formula & space group & case & functional & remark & result & observed \\
\hline
rhombohedral perovskite LaAlO$_{3}$ & - & fixed YAlO$_{3}$ cell & PBEsol & without LO-TO splitting & highest phonon wavenumber at q = 0 (without LO–TO splitting) 841 cm-1 & - \\
ZnSnO$_{2}$ & P4mm & - & LDA & - & atomic volume 16.1 A^3/atom & - \\
GeSb$_{2}$Se$_{4}$ & R3m & - & LAK & doubtful: it includes the strain energy of another functional's geometry & E$_{form}$ -0.12 eV atom⁻¹ & - \\
Ta2NbN3 & P-62m & at 4 GPa & AM05 & - & density of states at the Fermi level 0.123 states/eV per atom & - \\
ordered W$_{0.25}$Mo$_{0.75}$Se$_{2}$ & Pmm2 & - & rev-vdW-DF2 & - & longest Mo bond length in the first coordination shell 2.543 Å & - \\
MoIr$_{3}$ & P6$_{3}$/mmc & - & PBE & - & density 19.06 g/cm3; ⟨d$_{NN}$⟩ 2.724 Å; length of lattice vector a 5.537 Å; c 4.413 Å; average nearest-neighbor distance at the 12-coordinate Ir site 2.746 Å & a = 5.487, c = 4.385 Å (polycrystal, X-ray powder diffraction) \\
Mn$_{2}$CuAuIn$_{8}$ & P422 & under uniaxial strain of +2% in the [110] direction & PET-OMat-S (machine-learned potential) & - & energy difference ΔE with respect to the unstrained lattice 1.744 meV per atom; uniaxial stress σ (positive in tension) 1.361 GPa & - \\
MnCo$_{3}$ & Pm-3m & - & PBE & - & density of states within about 0.2 eV of the Fermi energy 1.364 states/eV per atom; average v$_{F}$ 2.771 10⁵ m/s; spin polarization ratio near the Fermi energy 36.78 %; largest on-site spin moment 2.168 Bohr magnetons & Co0.75Mn0.25 (alloy, Fm-3m): ordered moment 0.6 μB (for Co, average moment) \\
KSrHfBiO$_{6}$ & F-43m & - & HSE06@PBE & - & theoretical band gap 2.95 eV & - \\
InAl$_{5}$P$_{6}$ & P3m1 & - & PBEsol & - & electron effective mass m* 0.33 m₀ & - \\
MgIr6Ga6 & P6/mmm & at 4 GPa & PBEsol & - & atomic volume 15.3 A^3/atom & - \\
CsTlF3 & Fm-3m & +0.8% biaxial strain in the (110) plane & PBE & - & theoretical min. direct gap 2.742 eV & - \\
Sc$_{4}$Al$_{3}$N$_{7}$ & Immm & under biaxial strain of -1.2% in the (001) plane & PBEsol & - & longest Al bond length in the first coordination shell 2.158 Å; strain perpendicular to the (001) plane 0.534 % & - \\
Ru$_{2}$Ni$_{3}$Si$_{10}$ & I4/mmm & - & PET-OMat-S (machine-learned potential) & without LO-TO splitting & highest phonon wavenumber at q = 0 (without LO–TO splitting) 380 cm-1 & - \\
rock-salt ErSb & Fm-3m & - & PBE & without LO-TO splitting & highest phonon wavenumber at q = 0 (without LO–TO splitting) 132 cm-1 & - \\
ordered AlSb$_{0.25}$As$_{0.75}$ & P-43m & under biaxial strain of +0.75% in the (001) plane & PBEsol & - & density 3.834 g/cm3; ⟨d$_{NN}$⟩ 2.505 Å; minimum distance from As to its nearest neighbors 2.490 Å; longest As bond length in the first coordination shell 2.491 Å; strain perpendicular to the (001) plane -0.778 % & - \\
KCuTiN2 & P-4m2 & -0.5% biaxial strain in the (001) plane & GW (G0W0 from LDA) & - & theoretical band gap 1.72 eV & - \\
Ga$_{4}$N$_{3}$P & P3m1 & under biaxial strain of -1.5% in the (10-10) plane & PBE & - & c 11.04 Å; density 5.407 g/cm3; ⟨d$_{NN}$⟩ 2.000 Å; minimum distance from P to its nearest neighbors 2.221 Å; longest P bond length in the first coordination shell 2.351 Å; strain perpendicular to the (10-10) plane 0.989 % & - \\
GaScAl$_{2}$O$_{6}$ & Imm2 & - & SevenNet-l3i5 (machine-learned potential) & without LO-TO splitting & highest phonon wavenumber at q = 0 (without LO–TO splitting) 735 cm-1 & - \\
HfZrTi2W8 & P3m1 & - & PBE & - & theoretical band gap 0.00 eV & - \\
NiRu$_{3}$Si$_{8}$ & Pm-3m & - & PBE & - & E$_{form}$ -0.29 eV atom⁻¹ & - \\
Sr$_{2}$H$_{3}$NO$_{6}$ & P-62m & - & PBEsol & doubtful & m$_{h}$* (harmonic average over directions) 3.931 m₀ & - \\
CoGa$_{3}$ & P4$_{2}$/mnm & under uniaxial strain of -0.5% in the [001] direction & PET-OMat-S (machine-learned potential) & - & atomic volume 15.9 A^3/atom & unstrained CoGa3 (P42/mnm): volume 15.60 Å³/atom (diffraction) \\
YLuH$_{6}$O$_{6}$ & P-6 & - & PBE & - & m$_{h}$* (harmonic average over directions) 1.036 m₀ & - \\
FeGa$_{2}$Te$_{4}$ & P-42m & under biaxial strain of +2% in the (001) plane & r2SCAN & not the ground state & net spin moment 0.57 μB per atom & - \\
Pb$_{2}$ZrNbO$_{6}$ & P4/mmm & - & LAK & - & density of states within about 0.2 eV of the Fermi energy 0.457 states/eV per atom & - \\
H$_{4}$MgCdO$_{4}$ & - & isolated sheet, under an in-plane biaxial strain of +1% & LDA & - & valence band maximum below the vacuum level 4.42 eV & - \\
ZrTi$_{3}$TaN$_{5}$ & I4mm & - & MACE-MPA-0 (machine-learned potential) & without LO-TO splitting & highest phonon wavenumber at q = 0 (without LO–TO splitting) 588 cm-1 & - \\
CdZn$_{3}$SSe$_{3}$ & R3m & - & revTPSS & - & m$_{h}$* (harmonic average over directions) 0.281 m₀ & - \\
Ge3C & R3m & at 8 GPa & PBE & - & volume change -8.056 % & - \\
KNbO$_{3}$ & Pm-3m & - & WC & - & electron effective mass m* 0.38 m₀ & - \\
SiC & P3m1 & - & GFN1-xTB (tight binding) & - & density of states within about 0.4 eV of the Fermi energy 0.150 states/eV per atom & - \\